Calculated properties

| crystal | space group | case | functional | remark | result | experiment |
|---|---|---|---|---|---|---|
| hexagonal GaSe | P6$_3$/mmc | (10-10) surface, thickness t = 13.0 Å | revPBE+D3(BJ) | - | mean density of states in a window of roughly ±0.2 eV centred on E$_F$ 0.357 states/eV per atom | - |
| trigonal Bi$_3$SeTe$_2$ | P3m1 | neutral tellurium vacancy defect (site 4 of 4), supercell of 36 atoms | PBE+D3(BJ) | - | average outward relaxation of the first-neighbor shell around the defect -0.168 Å; maximum displacement of a host atom from its unrelaxed position 0.320 Å | - |
| cubic IrSn$_2$ | Fm-3m | cadmium atom occupying a tin lattice site, site fraction 1/16 | optB88-vdW | - | mean density of states in a window of roughly ±0.4 eV centred on E$_F$ 0.461 states/eV per atom | - |
| NbWSSe3 | P3m1 | - | LDA | doubtful: it includes the strain energy of another functional's geometry | E$_f$ -0.8 eV per atom | - |
| orthorhombic La$_3$NbO$_7$ | Cmcm | - | HSE06@PBE | - | theoretical VBM–CBM gap 4.7 eV | La3NbO7 (phase not stated): band gap = 3.9 eV (powder) |
| orthorhombic CdP$_2$ | - | (0 1 0) surface, thickness t = 8.2 Å | PET-MAD-S 1.6 (machine-learned potential) | - | surface energy σ 0.8 J/m^2 | - |
| cubic BaNb$_2$O$_6$Pb | Fm-3m | neutral barium self-interstitial, 30-atom cell, chemical potentials of the pure elements | PBE | doubtful: it includes the strain energy of another functional's geometry | energy of formation 9.2 eV | - |
| L10 MnGa | P4/mmm | - | LDA | - | net magnetization 1.1 μB/atom | - |
| tetradymite-type Bi$_2$Se$_2$Te | - | sheet, 3 ML | LDA | - | VBM depth below vacuum 5.7 eV | - |
| wurtzite SiGe | P63mc | (11-20) surface, 9.9 Å film, hydrogen-capped | LDA | - | electron affinity 3.3 eV | - |
| As$_3$Ge$_2$P$_3$Si$_4$ | - | sheet | PBE | - | E$_f$ -0.1 eV per atom | - |
| Al2NP | R3m | - | PBE+D3(BJ) | - | theoretical HOMO-LUMO energy gap ΔE$_{HL}$ 0.000 eV | - |
| dhcp Al | P63/mmc | (0001) surface, 11.7 Å film | PBEsol | - | ⟨d$_{NN}$⟩ 2.834 Å; slab thickness between the outermost nuclei 9.459 Å; shortest interatomic distance 2.834 Å | - |
| trigonal CaI$_6$LaNa | P312 | - | PET-OMat-S+D3(BJ) (machine-learned potential) | - | E$_f$ -1.8 eV per atom | - |
| La4Zr2SiO12 | R-3 | - | PBEsol | - | electron effective mass 2.31 m0 | - |
| orthorhombic CoGeNiSi | Pmm2 | - | LDA | - | mean density of states in a window of roughly ±0.2 eV centred on E$_F$ 0.514 states/eV per atom; mean carrier speed at the Fermi energy 3.195 10⁵ m/s | - |
| orthorhombic Au$_4$CuInNi$_6$ | Pmm2 | - | r2SCAN | - | theoretical VBM–CBM gap 0.0 eV | - |
| orthorhombic O$_4$RuTi | Cmmm | (0 1 0) surface, thickness t = 13.3 Å | PBE | - | ⟨d$_{NN}$⟩ 1.920 Å; slab thickness between the outermost nuclei 12.65 Å; shortest interatomic distance 1.809 Å | - |
| cubic Ga$_4$Mn | Im-3m | neutral gallium-on-manganese antisite, supercell of 30 atoms | PBE | - | mean density of states in a window of roughly ±0.4 eV centred on E$_F$ 0.421 states/eV per atom; spin polarization around the Fermi energy 8.13 %; total magnetization of the cell 1.931 μB; largest atomic spin magnetic moment 1.145 μB | - |
| orthorhombic ordered W$_{0.5}$Mo$_{0.5}$S$_2$ | Pmmn | sheet, 1-layer | r2SCAN+D3(BJ) | doubtful | directional harmonic mean hole mass ⟨1/m$_h$*⟩⁻¹ 2.725 m0 | - |
| Ge2Si5 | Cm | - | HSE06 | doubtful: the step to a band edge, which was taken from another method's bands, may not hold here | theoretical maximum bandgap in the neighbourhood of the Fermi energy 1.240 eV; theoretical HOMO-LUMO energy gap ΔE$_{HL}$ 1.240 eV | - |
| rosiaite-type O$_6$Sb$_2$Sr | - | neutral lithium interstitial, supercell of 27 atoms | RPBE | - | theoretical maximum bandgap in the neighbourhood of the Fermi energy 3.038 eV; theoretical HOMO-LUMO energy gap ΔE$_{HL}$ 0.000 eV | undoped O6Sb2Sr (P-31m): band gap = 5.0 eV (powder, optical) |
| FeGa2S4 | P-3m1 | sheet, 1 layer | LDA | - | work function 4.4 eV | - |
| wurtzite ZnTe | P63mc | (11-20) surface, 8.7 Å film | LDA | doubtful: it includes the strain energy of another functional's geometry | surface energy σ 0.4 J/m^2 | ZnTe (F-43m): surface energy = 0.56 J/m² ((110) face, fracture energy, fracture experiments) |